Computed values

| crystal | symmetry | system | method | remark | result | experimental value |
|---|---|---|---|---|---|---|
| AgYO2 | R-3m | - | MACE-MPA-0 (machine-learned potential) | - | wavenumber of the lowest-lying optical phonon at the Brillouin zone centre (negative if imaginary) 23.85 cm⁻¹ | - |
| cubic CaHfO3 | - | - | SevenNet-0 (machine-learned potential) | - | formation energy per atom -3.3 eV atom⁻¹ | CaHfO3 (Pnma): formation enthalpy -433 kcal/mol (298 K) |
| Zn3InAlO6 | R3m, rhombohedral | - | GGA-PBEsol | doubtful: the gap is so narrow that the bands may be inverted | conduction-band effective mass 0.14 m_e | - |
| ordered Mg0.5Zn0.5Se | R3m, rhombohedral | at a pressure of 1.5 GPa | GGA-PBEsol | - | calculated band-gap energy 1.7 eV | - |
| Zn3SSe2 | I-4m2, tetragonal | - | r²SCAN | - | calculated band-gap energy 2.1 eV | - |
| GeSiN2O | Cc, monoclinic | - | LDA | doubtful | directionally averaged hole effective mass (harmonic mean) 4.762 m_e | - |
| ZnTiI6 | R-3, rhombohedral | - | GGA-PBEsol | - | ρ 5.644 g/cm3; average nearest-neighbor distance 2.738 Å; lattice constant a 6.898 Å; c-axis length 18.73 Å; avg. NN distance at the I site (2 neighbors) 2.772 Å | - |
| ScPb2TaO6 | Amm2, orthorhombic | +2.4% isotropic strain within the (010) plane | GGA-PBEsol | - | energy relative to the unstrained structure 10.47 meV per atom; mean in-plane stress (negative in compression) 4.899 GPa | - |
| KBr | F-43m, cubic | - | r2SCAN0 | - | calculated smallest direct gap 6.480 eV | KBr (rock-salt, Fm-3m): band gap 7.5 eV (approximate) |
| MoTe2 | - | sheet, +0.5% biaxial strain in its plane | CHGNet 0.3.0 (machine-learned potential) | - | wavenumber of the lowest-lying optical phonon at the Brillouin zone centre (negative if imaginary) 89.60 cm⁻¹ | - |
| Co2PtCu4 | R3m, rhombohedral | -3.6% isotropic strain within the (0001) plane | GGA-PBEsol | - | total magnetic moment per atom 0.5 μB per atom | - |
| Li2TaNbO6 | R3 | -1.5% biaxial strain in the (0001) plane | GGA-PBE | - | energy relative to the unstrained structure 3.928 meV per atom; mean in-plane stress (negative in compression) -3.485 GPa | - |
| BaMnSb2 | I4/mmm, tetragonal | - | GGA-PBE | not the ground state | total magnetic moment per atom 1.1 μB per atom | - |
| Sc2Ge2S5 | P-3m1, trigonal | - | HSE03 | - | calculated band-gap energy 1.2 eV | - |
| cotunnite-type SrCl2 | - | - | GGA-PBEsol | - | mean atomic volume 25 Å^3/atom | SrCl2 (Fm-3m): volume 28.23 Å³/atom (diffraction) |
| ordered In0.5Ga0.5N | P-4m2, tetragonal | uniaxial strain ∥ [001]: +3% | SevenNet-l3i5 (machine-learned potential) | - | energy relative to the unstrained structure 4.223 meV per atom; uniaxial stress σ (positive in tension) 3.406 GPa | - |
| cubic perovskite KNiF3 | Pm-3m | +0.75% biaxial strain in the (001) plane | r²SCAN | not the ground state | mean atomic volume 13 Å^3/atom | - |
| GaLuO3 | R3, rhombohedral | - | HSE06@PBE | - | calculated smallest direct gap 5.157 eV | - |
| forsterite (Mg2SiO4) | - | uniaxial strain ∥ [100]: +0.75% | rigid-ion Morse (force field) | - | mean atomic volume 11 Å^3/atom | unstrained Mg2SiO4 (Pnma): volume 10.37 Å³/atom (diffraction) |
| L12 MnNi3 | - | - | GGA-PBEsol | - | total magnetic moment per atom 1.2 μB per atom | saturation moment per atom 1.02 μB (Cu3Au type (L1_2)) |
| NiAl3 | R-3m, rhombohedral | uniaxial strain ∥ [0001]: +1.5% | GGA-PBE | - | lattice constant a 2.847 Å; c-axis length 25.01 Å; ρ 3.962 g/cm3; average nearest-neighbor distance 2.569 Å; shortest bond length from Al to its first coordination sphere 2.479 Å; maximum first-shell Al–neighbour separation r_max 2.847 Å | unstrained NiAl3 (Pnma): density 4 g/cm³ |
| Ba2ScNbO6 | Pmm2, orthorhombic | +2.4% isotropic strain within the (010) plane | CHGNet 0.3.0 (machine-learned potential) | - | energy relative to the unstrained structure 9.753 meV per atom; mean in-plane stress (negative in compression) 4.343 GPa | - |
| ordered AlP0.875As0.125 | R3, rhombohedral | - | GGA-PBEsol | - | directionally averaged hole effective mass (harmonic mean) 0.296 m_e | - |
| CoPd2NiGe4 | Pm, monoclinic | +2% isotropic strain within the (001) plane | GGA-PBEsol | - | N(E) within ~0.2 eV of EF 0.343 states/eV per atom; energy relative to the unstrained structure 7.301 meV per atom; mean in-plane stress (negative in compression) 4.005 GPa | - |